Simulation summary

formula, symmetry, functional, volume [Å³ per atom], lab value
Li₃FeN₂, Ibam, DFT-r2SCAN, 9.2, -
Mg₂ScO₂N, I4/mmm, DFT-r2SCAN, 10.2, -
MoTeO₅, P2₁, r2SCAN+rVV10, 14.6, -
Hf₄N₃, R-3m, DFT-r2SCAN, 13.2, -
Sc₃IF₈, Amm2, DFT-r2SCAN, 19.6, -
YNiGa, Pnma, DFT-r2SCAN, 17.8, -
Cs2LiGaF6, P4/nmm, DFT-r2SCAN, 15.8, Cs2LiGaF6 (P-3m1): volume = 17.20 Å³/atom (diffraction)
Zr2CBi, P63/mmc, DFT-r2SCAN, 18.8, -
KCO₃, P-1, DFT-PBEsol, 15.9, KCO3 (P21/c): volume = 15.44 Å³/atom (diffraction)
Rb4OBr2, I4/mmm, DFT-r2SCAN, 36.9, volume = 36.52 Å³/atom (diffraction)
MgPd₂Sn₂, P-3m1, DFT-PBEsol, 19.4, -
Ga₂GeO₅, C2/m, DFT-r2SCAN, 9.8, -
ThPo, Pm-3m, DFT-r2SCAN, 30.9, -
YInGa2, P4/mmm, DFT-r2SCAN, 21.0, -
LaNiCuGe₂, I-4m2, r2SCAN+rVV10, 17.5, -
CsNbO₃, C2/m, DFT-r2SCAN, 18.5, CsNbO3 (P21/c): volume = 18.67 Å³/atom (diffraction)
Au2BrCl, Pmma, r2SCAN+rVV10, 26.1, -
Ta₂RuH, I4/mcm, DFT-r2SCAN, 13.3, -
BaZnP, P6₃/mmc, DFT-PBE, 24.8, -
CsSnBr₃, I4/mcm, r2SCAN+rVV10, 38.0, -
LiNiBeSi, F-43m, DFT-r2SCAN, 10.1, -
Ta3N4, Pm-3m, DFT-PBEsol, 11.1, -
MgCuGe₃As₅, P1, DFT-r2SCAN, 23.0, -
K₂B₂P₂O₇, P-3m1, r2SCAN+rVV10, 12.0, -
KCu4P2, R-3m, r2SCAN+rVV10, 16.2, -
RbLiSiF6, P3m1, DFT-r2SCAN, 16.3, -
Cu₃Zr₅Te₁₂, P-3m1, DFT-PBEsol, 26.8, -
CdUO4, R-3m, r2SCAN+D4, 12.5, CdUO4 (Cmmm): volume = 14.09 Å³/atom (diffraction)
Ir₂PtBe₄, I4/mmm, r2SCAN+rVV10, 10.5, -
ScAlSe3, C2/m, rev-vdW-DF2, 24.4, -
wolframite-type MgWO4, P2/c, DFT-HSE06, 10.9, volume = 11.00 Å³/atom (diffraction)
Ba₃BeO₃Te, P6₃/mmc, DFT-r2SCAN, 25.6, -